Simulation summary

* Mg4SO3 (space group Amm2): r2SCAN+D3(BJ) (remark: doubtful) hole mass (harmonic mean over directions) 0.784 m_e
* CdInAsS (space group R3m), under uniaxial strain of +0.75% in the [0001] direction: r²SCAN calculated smallest direct gap 0.482 eV
* Al8N5P3 (space group P3m1): r²SCAN volume 13.7 Å³ per atom
* AgBeAs (space group P63/mmc): BEEF-vdW lowest optical phonon at the zone centre (negative if imaginary) -44.29 cm⁻¹
* Zr2FeHg (space group P4/mmm): RPA@PBEsol (remark: doubtful: it includes the strain energy of another functional's geometry) formation energy -0.20 eV per atom
* CsZn2BO3Cl2 (space group R32): r2SCAN+D3(BJ) volume 22.8 Å³ per atom
* HfGeO4 (hafnium germanate) (space group P-421m): GGA-PBEsol volume 10.9 Å³ per atom; vs experiment: HfGeO4 (I41/a): volume = 10.34 Å³/atom (diffraction)
* Ti2VMoN2 (space group Imm2), under uniaxial strain of -3% in the [001] direction: GGA-PBEsol calculated band gap 0.00 eV
* In2Al3P5 (space group I-4m2), at 1 GPa: GGA-PBEsol (remark: without LO-TO splitting) highest zone-center phonon 452 cm⁻¹
* ordered Cs0.25Rb0.25K0.5Cl (space group P2/m): r²SCAN (remark: without LO-TO splitting) highest zone-center phonon 153 cm⁻¹
* CrB-type NbB (space group Cmcm): RPA@r2SCAN formation energy -0.84 eV per atom
* CdPb2S3 (space group Immm), (001)-plane biaxial strain: +1.6%, cell clamped out of plane: GGA-PBEsol (remark: doubtful) mean electronic relative permittivity 14.07, long-wavelength refractive index (mean over directions) 3.751
* ScAg2Sb (space group P4/mmm): GGA-PBEsol phonon-limited resistivity at 300 K 20.6 μΩ cm
* AuCu (space group P-6m2): r²SCAN phonon-limited resistivity at 300 K 5.0 μΩ cm; vs experiment: AuCu (Fm-3m): resistivity = 14 μΩ cm (atomically disordered)
* Li2InYSe4 (space group P2/m): PET-MAD-S 1.6 (machine-learned potential) (remark: without LO-TO splitting) highest zone-center phonon 274 cm⁻¹
* KTlO2 (space group R3m): r2SCAN+rVV10 calculated smallest direct gap 1.304 eV
* Li7O2Cl3 (space group I4/mmm): GGA-PBEsol static dielectric constant 16.6
* Hf2NbGa (space group P4/mmm): PET-OMAD-S (machine-learned potential) (remark: without LO-TO splitting) highest zone-center phonon 187 cm⁻¹
* TiIrRuGe (space group I-4m2): PET-OMat-S (machine-learned potential) bulk modulus 221 GPa
* ordered LaTa0.5Nb1.5Ir2 (space group C222): MACE-MPA-0 (machine-learned potential) formation energy -0.58 eV per atom
* MgLaPd2Si (space group I-4m2): r²SCAN formation energy -0.74 eV per atom
* IrCuAl2 (space group Fm-3m): r²SCAN electron-phonon coupling constant λ 0.596, electrons' mean free path at 300 K 9.731 nm
* BaSrCu4 (space group P6/mmm): GGA-PBEsol (remark: without LO-TO splitting) highest zone-center phonon 183 cm⁻¹
* Zr3N4 (space group R-3m), -0.8% biaxial strain in the (0001) plane: r²SCAN (remark: without LO-TO splitting) highest zone-center phonon 698 cm⁻¹